B3LYP run on GaP (#216), lattice parameters set to GaAs values finished: calculated band gap = 1.9 eV; vs experiment: unstrained GaP (zincblende, F-43m): band gap = 2.25 eV (indirect)
PBE+U run on Ni9Zn3O16 (C2) finished: formation energy = -1.2 eV per atom
DFT-PBE run on Sn3Si5 (#160), -1% biaxial strain parallel to (0001) finished: strain normal to the (0001) plane = 0.436 %
DFT-HSE06 run on Ba2CeZrO6 (#123) finished: calculated smallest direct gap = 4.450 eV
DFT-PBEsol run on ScGaZnO4 (#160) finished: volume = 11 Å³ per atom
rigid-ion Morse (force field) run on SnGe2O6 (C222) finished: volume = 19 Å³ per atom
GFN1-xTB (tight binding) run on TaSi5C6 (#156) finished: elastic constant C33 = 392.2 GPa, elastic constant C44 = 75.30 GPa, Poisson's ratio (Hill average) = 0.270, longitudinal speed of sound in a polycrystal = 8.348 km/s, transverse speed of sound in a polycrystal = 4.684 km/s, elastic Debye temperature = 683.4 K
DFT-PBEsol run on HfN (P63/mmc), -1.2% uniaxial strain along [0001] finished: density of states within about 0.2 eV of the Fermi level = 0.243 states/eV per atom, energy relative to the unstrained cell = 2.895 meV/atom, uniaxial stress, positive in tension = -6.551 GPa
DFT-PBE run on LiMnO2 (#2), -1.5% biaxial strain parallel to (001) finished: volume = 9 Å³ per atom; vs experiment: unstrained LiMnO2 (Pmmn): volume = 9.23 Å³/atom (diffraction)
r²SCAN+D3(BJ) run on ZrNBr (#59), -1.6% biaxial strain parallel to (001) finished: electron effective mass = 0.54 electron masses
DFT-PBE run on ReMoS4, atomically thin sheet, +1.6% in-plane uniaxial strain perpendicular to the shortest lattice vector finished: work function = 4.4 eV
WC run on TiV4C3 (#194), at 5 GPa finished: density of states within about 0.4 eV of the Fermi level = 0.732 states/eV per atom